First-principles data

Formula	Symmetry	Case	experiment	Theory	Remark	Result
SnGeBi4Se8	Cm	sheet, 2 layers	-	PBE+D3(BJ)	-	cleaving energy 0.5 J/m²
antifluorite Mg$_{2}$Pb(110)	-	14.7 Å thick film	-	r2SCAN	-	electron affinity (EA) 3.7 eV
ordered Mg$_{0.5}$Zn$_{0.5}$Cl$_{2}$	C2/m	indium substituting for magnesium, (100) biaxial strain ε = +1.6% ({0001} in hexagonal indices), substitution fraction 1/6	-	r²SCAN+rVV10	-	total magnetic moment per cell 1 μB; largest on-site spin moment 0.334 μB
LaScSi(100)	I4/mmm	4.3 Å thick film	-	PBE	-	work function φ 2.8 eV
CSi$_{11}$	Pmm2	-	-	PET-MAD-S 1.6 (machine-learned potential)	-	mean atomic volume 18 Å³ per atom
LiAgCl$_{2}$	I4$_{1}$/amd	nickel substituting for silver, sublattice concentration 1/8	-	PBE	doubtful: it includes the strain energy of another functional's geometry	substitution energy 1.4 eV
Ba$_{2}$TiO$_{4}$	I4/mmm	neutral titanium vacancy, pure-element reservoirs, 35-atom supercell	-	PET-OMat-S (machine-learned potential)	-	formation energy E$_{f}$ 13.3 eV
V$_{2}$PAsS$_{6}$	Cm	nanosheet, 2-layer-thick film	-	PBE+D3(BJ)	-	mean nearest-neighbour distance 2.228 Å; geometric thickness (center to center of the outermost atoms) 9.282 Å; average interlayer spacing 6.096 Å
ScGaYAlN4	Pm	-	-	PET-OMat-S (machine-learned potential)	-	isotropic shear modulus μ (Hill approximation) 44.52 GPa; aggregate Young's modulus Y (VRH) 120.7 GPa; Γ-point frequency of the computational cell's topmost phonon branch 729.0 cm^-1; polycrystalline Poisson's ratio ν (Hill average) 0.356; longitudinal wave velocity of the polycrystalline aggregate 6.734 km/s; polycrystalline transverse sound velocity 3.185 km/s
6H-ZnS	P63mc	Br substituting for S (site 3 of 3), 5.56% Br	-	PBE	-	unit-cell parameter a 3.886 Å; lattice constant c 19.12 Å; mean dopant–neighbour distance over the 4 closest atoms 2.692 Å; per-atom volume change ΔV/V$_{0}$ 3.209 %
GaInAsSb	P3m1	(11-20) surface, 4.3 Å film	-	PET-OMat-S (machine-learned potential)	-	specific surface energy 0.3 J/m²
ordered InP$_{0.25}$As$_{0.75}$	P3m1	neutral arsenic vacancy (site 2 of 3), pure-element reservoirs, 32-atom supercell	-	PBE+D3(BJ)	doubtful: it includes the strain energy of another functional's geometry	formation energy E$_{f}$ 2.5 eV
RbO$_{3}$Cl(11$\bar{2}$0)	R3m	6.1 Å thick film	-	PBEsol	-	specific surface energy 0.2 J/m²
MgHgZnTe$_{3}$(11$\bar{2}$0)	P3m1	11.2 Å thick film	-	PBE+D3	-	ionization potential 5.2 eV
PdZn	R-3m	(11-20) surface, 7.1 Å film	-	PBEsol	-	density of states within about 0.2 eV of the Fermi energy 0.333 states/eV per atom
TiVC$_{2}$(10$\bar{1}$0)	R$\bar{3}$m	4.3 Å thick film	-	PBE	-	density of states within about 0.2 eV of the Fermi energy 0.643 states/eV per atom
ordered Ga$_{0.5}$Al$_{0.5}$As	Pmn2$_{1}$	-	-	SCAN	doubtful: it includes the strain energy of another functional's geometry	ΔE$_{f}$ -0.5 eV per atom
AlNi	R$\bar{3}$m	-	AlNi (Pm-3m): volume 11.96 Å³/atom (diffraction)	SevenNet-0 (machine-learned potential)	-	mean atomic volume 12 Å³ per atom
ordered InP$_{0.5}$As$_{0.5}$	I$\bar{4}$2d	-	-	PBE	doubtful: it includes the strain energy of another functional's geometry	ΔE$_{f}$ -0.2 eV per atom
CoSi2	-	(111) film, about 12 Å thick, with W for the outermost Si	-	WC	-	density of states within about 0.2 eV of the Fermi energy 0.540 states/eV per atom; largest on-site spin moment 0.000 μB
ZnSnS$_{2}$	R3m	nanosheet, 2-layer-thick film	-	rev-vdW-DF2	doubtful	electron affinity (EA) 4.6 eV
MgGeO$_{3}$ ilmenite(0001)	-	18.6 Å thick film	bulk MgGeO3 (Pbca): optical gap 5.68 eV (polycrystal, 295 K, diffuse reflectance)	HSE06@PBE	-	computed bandgap 5.3 eV
ordered Na$_{3}$OBr$_{0.25}$Cl$_{0.25}$I$_{0.5}$	I4/mmm	-	-	MACE-MPA-0 (machine-learned potential)	-	ΔE$_{f}$ -1.4 eV per atom
Fe$_{2}$CoMn(110)	P4/mmm	3.9 Å thick film	-	PBEsol	-	specific surface energy 3.0 J/m²
ZrS$_{2}$	-	neutral antisite sulfur on the zirconium sublattice in a sheet, 36-atom simulation cell	-	r2SCAN	doubtful	ionization potential 6.7 eV
ordered GaP$_{0.4}$As$_{0.4}$Sb$_{0.2}$(100)	I$\bar{4}$m2	6.0 Å thick film	-	PBEsol	-	mean nearest-neighbour distance 2.418 Å; slab thickness d between the centres of the outermost atoms 4.885 Å; shortest nearest-neighbor distance 2.336 Å
ordered PbHf$_{0.25}$Zr$_{0.75}$S$_{3}$	Pm	-	-	PET-OMAD-S+D3(BJ) (machine-learned potential)	-	ΔE$_{f}$ -1.3 eV per atom
Cu$_{6}$In$_{3}$Al$_{2}$GaO$_{12}$	P$\bar{3}$1m	-	-	BLYP	-	ΔE$_{f}$ -1.5 eV per atom
GeCrTe$_{3}$	-	neutral antisite tellurium on the chromium sublattice in a sheet, pure-element reservoirs, 30-atom supercell	-	PBE	doubtful: it includes the strain energy of another functional's geometry	formation energy E$_{f}$ 1.4 eV
BiSbSe$_{2}$Te	R3m	nanosheet, 3-layer-thick film	-	PBE+D3(BJ)	-	mean nearest-neighbour distance 2.904 Å; geometric thickness (center to center of the outermost atoms) 26.48 Å; average interlayer spacing 9.634 Å
TaW5	P2/m	(100) surface, 8.2 Å film	-	optB88-vdW	doubtful: it includes the strain energy of another functional's geometry	specific surface energy 4.0 J/m²
TaVRu$_{2}$	P4/mmm	-	-	PBE	doubtful: it includes the strain energy of another functional's geometry	ΔE$_{f}$ -0.3 eV per atom